Computed values

cubic perovskite potassium metaniobate, -1.2% axial strain in the [111] direction by DFT-r2SCAN → atomic volume 13 Å^3/atom; vs lab value: unstrained KNbO3 (P4mm): volume = 12.98 Å³/atom (diffraction)
K5AgTe3 (P-62m) by PW91 → atomic volume 44 Å^3/atom